Simulation summary

| Crystal | Space group | Case | observed | Functional | Remark | Volume [Å³/atom] |
|---|---|---|---|---|---|---|
| Tl2Li2STeSe2 | #1 | - | - | PBEsol | - | 27.2 |
| potassium sulfate | #139 | - | K2SO4 (Pnma): volume = 15.52 Å³/atom (296 K, diffraction) | TM | - | 12.6 |
| Rb2NaInI2Cl2 | P2/m | - | - | PBEsol | - | 37.3 |
| Au2YGe2 | #139 | 3 GPa | - | TM | - | 18.8 |
| GeSiCSn | #9 | 10 GPa | - | HISS | - | 16.2 |
| IrRh3 | #221 | - | - | OFR2 | - | 13.7 |
| anti-CdCl2-type diyttrium carbide | - | - | volume = 22.71 Å³/atom (diffraction) | PET-MAD-S 1.6 (machine-learned potential) | - | 23.6 |
| Sn2GeSi9 | #156 | - | - | rev-vdW-DF2 | - | 22.9 |
| Hg3BeTe4 | #121 | - | - | r2SCAN | - | 31.7 |
| Li4OBr2 | I4/mmm | +1.5% uniaxial strain along [110] | - | LAK | - | 15.5 |
| SrRuO3 | I4/mcm | -2% uniaxial strain along [001] | unstrained SrRuO3 (Pnma): volume = 12.08 Å³/atom (diffraction) | mBEEF | - | 12.1 |
| Rb | Im-3m | - | volume = 88.23 Å³/atom (77 K, diffraction) | r2SCAN | - | 94.6 |
| rock-salt MgSe | Fm-3m | - | - | PET-OMat-S (machine-learned potential) | - | 20.9 |
| Cu3PdHg2 | #164 | - | - | PET-OMat-S (machine-learned potential) | - | 15.6 |
| Cu3Pt2Mo3 | #115 | - | - | r2SCAN+SOC | - | 14.1 |
| Cr | Im-3m | - | volume = 11.99 Å³/atom (diffraction) | r2SCAN+rVV10 | - | 11.1 |
| LaY2NC2 | P-3m1 | -1% biaxial strain in the (0001) plane | - | PET-OMAD-S (machine-learned potential) | - | 16.3 |
| GaPt2TiLa | #119 | - | - | MS-PBEl | - | 19.8 |
| VAg3Te4 | #215 | - | - | r2SCAN | - | 32.9 |
| CdZnMg2Te4 | #6 | ε_biax = -2.4% in the (001) plane | - | AM05 | - | 32.5 |
| In3Ti4 | #191 | - | - | r2SCAN+D3(BJ) | - | 18.6 |
| Ge7C3 | Imm2 | - | - | PBEsol | - | 15.8 |
| PbHgS2 | #115 | - | - | PET-OMAD-S (machine-learned potential) | - | 29.7 |
| Ge6SSe4Te | P3m1 | - | - | r2SCAN | doubtful: it relaxed to a cell whose proportions differ from the given one's by over 8% | 24.0 |